QSGW with the vertex gives rubidium tetrachloroaurate (RbAuCl₄) (space group C2/c) (at the r2SCAN+rVV10 geometry) a computed least direct gap of 4.89 eV.
HSE06+D3 predicts that terbium indate (TbInO₃) (space group P6₃cm) (remark: 4f levels left out) has a computed least direct gap of 3.91 eV.
In the lab, GeSe (Pnma) shows a smallest direct gap of 1.15 eV (single crystal, room-temperature absorption). TASK predicts that orthorhombic germanium selenide (at the r2SCAN+rVV10 geometry) has a computed least direct gap of 1.43 eV.
HISS gives cesium tin(IV) iodide double perovskite (at the r2SCAN+rVV10 geometry) a computed least direct gap of 1.02 eV.
hybrid DFT (HSE06) gives tetragonal lanthanum oxychloride a computed least direct gap of 5.76 eV.
an optimally tuned hybrid with spin-orbit coupling gives strontium lithium nitridoaluminate (LiSrAl₃N₄) (space group P1̄) (geometry optimized with r2SCAN) a computed least direct gap of 4.98 eV.
revTPSS gives rubidium chlorate (RbClO₃) (space group R3m) a computed least direct gap of 5.58 eV.
r2SCAN0 gives CsLaP₄O₁₂ (space group P2₁) (geometry optimized with r2SCAN) a computed least direct gap of 8.28 eV.
Measurements on Li2CdGeS4 (Pmn21) find a band gap of 3.1 eV (powder, diffuse reflectance). PBE0 predicts that Li2CdGeS4 (space group Pmn21) (on the r2SCAN structure) has a computed least direct gap of 4.15 eV.
DD-RSH-CAM gives NaCl-type neodymium nitride (geometry optimized with r2SCAN) (remark: 4f levels left out) a computed least direct gap of 0.44 eV.
r2SCAN+rVV10 gives gold(III) chloride (AuCl₃) (space group P2₁/c) a computed least direct gap of 1.50 eV.
G0W0@HSE06 predicts that wolframite indium tantalate (geometry optimized with r2SCAN) has a computed least direct gap of 6.33 eV.
As measured, Cr2O3 (corundum, R-3c) has a smallest direct gap of 3.2 eV (film, 300 K, UV-Vis-IR absorption). HLE17 gives corundum-type chromia (geometry optimized at the r²SCAN+U level) a computed least direct gap of 2.49 eV.
Experiment gives Y2S3 (P21/m) a band gap of 2.58 eV (monoclinic). PBEsol-1/2 gives delta-yttrium sulfide (geometry optimized with r2SCAN) a computed least direct gap of 2.87 eV.
When KNiF3 (Pm-3m) is measured, the band gap is 6.2 eV (cubic perovskite, approximate value). r2SCAN0 gives perovskite potassium nickel trifluoride a computed least direct gap of 8.30 eV.
BLYP gives olivine cadmium orthogermanate a computed least direct gap of 1.04 eV.
Experimentally, Na2Ta4O11 (R-3c) has a smallest direct gap of 4.5 eV (powder, UV-vis diffuse reflectance). DD-r2SCANH with spin-orbit coupling gives natrotantite (Na₂Ta₄O₁₁) (geometry optimized with r2SCAN) a computed least direct gap of 5.85 eV.
r2SCANh predicts that NaCl-type terbium nitride (remark: 4f levels left out) has a computed least direct gap of 1.17 eV.
an optimally tuned hybrid with spin-orbit coupling gives zinc aluminate spinel (space group Fd3̄m) (geometry optimized with r2SCAN) a computed least direct gap of 7.53 eV.
vdW-DF3-opt2 gives AlCl3 (space group C2/m) a computed least direct gap of 5.05 eV.
In the lab, ZnSc2S4 (Fd-3m) shows a band gap of 2.1 eV (spinel). BLYP predicts that spinel ZnSc₂S₄ has a computed least direct gap of 0.68 eV.
In experiments on LiF (Fm-3m), the band gap is 13.7 eV (single crystal, direct). r2SCAN0 predicts that LiF (space group Fm-3m) has a computed least direct gap of 13.32 eV.
Measurements on ZnSnAs2 (I-42d) find a band gap of 0.7 eV (polycrystal, thermal gap from Arrhenius slope of high-temperature conductivity). HSE06 with spin-orbit coupling predicts that chalcopyrite zinc tin arsenide (at the r2SCAN+rVV10 geometry) has a computed least direct gap of 0.64 eV.
revPBE+D3 gives CaNb2O6 (space group Pbcn) a computed least direct gap of 3.90 eV.
r2SCAN0 predicts that Ag2MoI4O14 (space group C2/c) (on the r2SCAN structure) has a computed least direct gap of 4.29 eV.
hybrid DFT (HSE06) gives cristobalite-like boron phosphate a computed least direct gap of 9.65 eV.
DFT (PBE) predicts that natisite-type Li₂TiGeO₅ has a computed least direct gap of 3.79 eV.
r2SCANh gives barium zinc pyrophosphate (BaZnP₂O₇) (space group P1̄) a computed least direct gap of 6.26 eV.
Experiment gives NiI2 (P-3m1) a band gap of 1.76 eV (film, 2 layers, 2 K, scanning tunnelling spectroscopy). LAK gives CdCl2-type nickel iodide a computed least direct gap of 1.76 eV.
revTPSS predicts that nickel tantalate (NiTa₂O₆) (space group P4₂/mnm) has a computed least direct gap of 1.95 eV.
r2SCANh predicts that Cd₄As₂Br₃ (space group Pa3̄) has a computed least direct gap of 1.97 eV.
Experimentally, LiInTe2 (I-42d) has a band gap of 1.5 eV (tetragonal, direct). B3LYP predicts that chalcopyrite lithium indium telluride (at the r2SCAN+rVV10 geometry) has a computed least direct gap of 2.61 eV.